| compound | symmetry | case | theory | remark | result | measured |
|---|---|---|---|---|---|---|
| YScInN$_3$ | Imm2 | +1.8% [001]/[100] shear strain | DFT-PBEsol | - | conduction-band effective mass 0.38 m_0 | - |
| YSc$_2$InN$_4$ | I$\bar{4}$m2 | +2% biaxial strain parallel to (001) | DFT (LDA) | - | total energy per atom referenced to zero strain 11.05 meV per atom; mean in-plane stress (negative in compression) 6.992 GPa | - |
| Pd$_3$Nb$_2$Se$_8$ | Pbam | - | DFT-r2SCAN | doubtful | hole effective mass (harmonic mean over directions) 0.739 m_0 | - |
| BaMgHfZrO$_6$ | Pmmm | - | BLYP | doubtful: it includes the strain energy of another functional's geometry | formation energy -3.2 eV per atom | - |
| zinc-blende gallium(III) phosphide | F$\bar{4}$3m | - | PET-OMAD-S (machine-learned potential) | - | bulk elastic modulus 78 GPa | bulk modulus 88.7 GPa |
| Li$_2$TaNbO$_6$ | R$\bar{3}$ | uniaxially strained by -3.6% along [0001] | SevenNet-0 (machine-learned potential) | - | volume 11 Å3/atom | - |
| Nb$_2$CN | R$\bar{3}$m | +2% biaxial strain parallel to (10$\bar{1}$0) | DFT-PBE | - | electronic DOS in a window of about ±0.2 eV centered on the Fermi energy 0.320 states/eV per atom; mean Fermi speed 7.042 10⁵ m/s | - |
| ZrSnS$_2$Se$_2$ | P3m1 | uniaxially strained by -1% along [1$\bar{1}$00] | PBE+D3(BJ) | - | theoretical energy band gap 0.4 eV | - |
| wurtzite magnesium telluride | - | +3% biaxial strain parallel to (10$\bar{1}$0) | RPBE | - | volume 37 Å3/atom | unstrained MgTe (P63mc): volume 32.42 Å³/atom (diffraction) |
| MgCd$_2$ZnS$_4$ | P3m1 | uniaxially strained by +1.6% along [11$\bar{2}$0] | DFT-PBEsol | - | a-axis length 3.999 Å; lattice parameter c 26.16 Å; density 4.012 g/cm3; mean distance to the closest neighbouring atom 2.428 Å; shortest Cd–X distance (X in the first shell) 2.497 Å; longest Cd–neighbour distance in the first coordination sphere 2.527 Å | - |
| 1T-palladium ditelluride | - | under 3 GPa | DFT-PBE | - | volume 24 Å3/atom | PdTe2 (P-3m1) at ambient pressure: volume 23.90 Å³/atom (113 K, diffraction) |
| half-Heusler ThPtSn | - | - | SevenNet-l3i5 (machine-learned potential) | - | bulk elastic modulus 99 GPa | - |
| ordered Mg$_{0.75}$Zn$_{0.25}$O | R$\bar{3}$m | - | PBE+D4 | - | theoretical energy band gap 3.3 eV | - |
| Ni$_4$Cd$_3$Si$_3$ | Pm | - | DFT-PBE | doubtful: it includes the strain energy of another functional's geometry | formation energy -0.2 eV per atom | - |
| Li5AgCl6 | C2/m | - | DFT (LDA) | - | hole effective mass (harmonic mean over directions) 1.596 m_0 | - |
| B2 MgAg | Pm$\bar{3}$m | - | DFT-PBEsol | - | single-crystal elastic constant C44 55.75 GPa; Poisson's ratio from the Hill-averaged bulk and shear moduli 0.315; longitudinal sound speed in the polycrystalline material 4.275 km/s; speed of sound (shear waves, polycrystal) 2.222 km/s; θ$_D$ from elastic constants 284.0 K | C44 48 GPa (B2, single crystal, 298 K) |
| CsTiICl$_2$ | P4/mmm | under uniaxial strain of -2.25% in the [100] direction, other dimensions fixed | DFT-PBE | - | electronic DOS in a window of about ±0.2 eV centered on the Fermi energy 0.669 states/eV per atom; spin polarization around the Fermi energy 100 %; largest local magnetic moment (spin contribution) 1.438 μB | - |
| Cs$_2$CuAlCl$_6$ | Fm$\bar{3}$m | - | DFT (LDA) | - | theoretical smallest direct gap 0.555 eV | - |
| Ca2MgPbGe2 | P-4m2 | +1.2% biaxial strain in the (110) plane | MACE-MPA-0 (machine-learned potential) | - | total energy per atom referenced to zero strain 1.914 meV per atom; mean in-plane stress (negative in compression) 0.880 GPa | - |
| NbTi$_3$Si$_4$ | Pmmm | - | DFT-PBEsol | - | electronic DOS in a window of about ±0.2 eV centered on the Fermi energy 0.592 states/eV per atom | - |
| HgZn$_3$S$_2$Se$_2$ | Cm | uniaxially strained by +0.75% along [100] | HSE06@PBE | - | theoretical smallest direct gap 1.366 eV | - |
| CuTa | Cmcm | - | DFT-PBEsol | doubtful | mean Fermi speed 3.413 10⁵ m/s | - |
| CaCo$_2$S$_4$ | Fd$\bar{3}$m | - | WC | doubtful | hole effective mass (harmonic mean over directions) 1.659 m_0 | - |
| MnFeNi6 | Fm-3m | - | DFT-PBE | - | electronic DOS in a window of about ±0.2 eV centered on the Fermi energy 0.752 states/eV per atom; spin polarization around the Fermi energy -32.82 %; largest local magnetic moment (spin contribution) 3.108 μB | - |